{"compound": "CuHg2GaTe4", "space_group": "I-42m", "method": "PET-OMat-S (machine-learned potential)", "ΔH_f [eV per atom]": -0.2}
{"compound": "Cu2ZnZrSe3Te", "space_group": "Cm", "method": "DFT-PBEsol", "volume [A^3/atom]": 22}
{"compound": "wurtzite-derived beta-copper gallium oxide", "system": "-2.4% uniaxial strain along [001], other dimensions held", "method": "CAM-B3LYP", "calculated minimum direct band gap [eV]": 4.471, "median energy of optical transitions [eV]": 11.83, "experiment": "CuGaO2 (Pna21): optical gap = 1.47 eV (at an unstated temperature, by diffuse reflectance, on a powder)"}
{"compound": "BaTeH6", "space_group": "C2", "method": "hybrid DFT (HSE06)", "calculated VBM–CBM gap [eV]": 2.0}
{"compound": "scandium(III) chloride (ScCl3)", "space_group": "Pmmn", "method": "HSE06+D3", "strong-absorption edge at α = 10 × 10⁴ cm⁻¹ [eV]": 4.818, "optical reflectance for 589 nm light [%]": 8.544, "RI at 589 nm": 1.826, "589 nm extinction coefficient": 0.000, "RI at 193 nm": 1.991, "193 nm extinction coefficient": 0.553}
{"compound": "Sr6AgPt", "space_group": "P3", "method": "DFT (r2SCAN)", "ΔH_f [eV per atom]": -0.3}
{"compound": "Au4In3Sb", "space_group": "I4/mmm", "method": "DFT-PBEsol", "ΔH_f [eV per atom]": -0.1}
{"compound": "rock-salt mercuric sulfide", "method": "MACE-MPA-0 (machine-learned potential)", "longitudinal sound speed in the polycrystalline material [km/s]": 3.296, "transverse acoustic velocity v_T in polycrystalline form [km/s]": 1.514, "elastic Debye temperature θ_D [K]": 181.6, "experiment": "HgS (cinnabar, P3121): longitudinal speed of sound = 2.4 km/s, transverse speed of sound = 1.27 km/s; HgS (phase not stated): Debye temperature = 152 K (calorimetric, extrapolated to 0 K)"}
{"compound": "Mo3C2", "space_group": "Cmcm", "system": "on the lattice of Fe3C2", "method": "DFT (LDA)", "electronic DOS in a window of about ±0.2 eV centered on the Fermi energy [states/eV per atom]": 0.328}
{"compound": "RuCo2PdNi4", "space_group": "P-4m2", "method": "DFT-PBEsol", "magnetic moment [μB/atom]": 0.6}
{"compound": "Cd2Sn2AsSb3", "space_group": "C2", "system": "-1.5% biaxial strain in the (100) plane", "method": "DFT-PBEsol", "energy relative to the unstrained structure [meV per atom]": 2.587, "mean in-plane stress (negative in compression) [GPa]": -0.809}
{"compound": "Na2SrBe2F8", "space_group": "R-3m", "system": "+2.4% shear strain between [11-20] and [1-100]", "method": "hybrid DFT (HSE06)", "calculated minimum direct band gap [eV]": 9.521, "energy relative to the unstrained structure [meV per atom]": -3.947, "shear stress [GPa]": 0.362}
{"compound": "ZnBH5", "space_group": "C2/c", "method": "SevenNet-l3i5 (machine-learned potential)", "remark": "doubtful: it relaxed to a cell whose proportions differ from the given one's by over 8%", "ΔH_f [eV per atom]": 0.1}
{"compound": "LiNaAl2Se4", "space_group": "I-42m", "system": "on the lattice of LiAgAl2Se4", "method": "PET-MAD-S 1.6 (machine-learned potential)", "arithmetic mean of the Voigt and Reuss shear moduli [GPa]": 13.06, "VRH-averaged elastic modulus E [GPa]": 35.88, "elastic stiffness constant C11 [GPa]": 63.07, "elastic stiffness constant C12 [GPa]": 47.33, "elastic stiffness constant C13 [GPa]": 35.66, "elastic stiffness constant C33 [GPa]": 63.84}
{"compound": "MnCoSe2", "space_group": "P-4m2", "method": "rVV10", "remark": "doubtful", "ΔH_f [eV per atom]": -0.3}
{"compound": "TaCo2", "space_group": "Fd-3m", "system": "+1.5% biaxial strain in the (001) plane", "method": "WC", "electronic DOS in a window of about ±0.2 eV centered on the Fermi energy [states/eV per atom]": 1.420, "electron spin polarization in an energy window around E_F [%]": -17.92, "maximum local spin moment [μB]": 0.318}